Task: estimate the DFT-r2SCAN result for α-Ti [P63/mmc].
Answer: cell volume per atom 17.3 A^3/atom
Experiment gives it a volume of 17.64 Å³/atom (diffraction).

Q: What does DFT-PBEsol give for Ir<sub>5</sub>Ta [Cmmm, #65]?
A: The cell volume per atom is 14.5 A^3/atom.

Q: What does Stillinger-Weber (force field) give for SSeZn<sub>2</sub> [P-4m2, #115] (4 + 4 superlattice)?
A: The cell volume per atom is 21.3 A^3/atom.

Task: estimate the MS0 result for LiPd<sub>2</sub> [Fd-3m, #227].
Answer: cell volume per atom 16.0 A^3/atom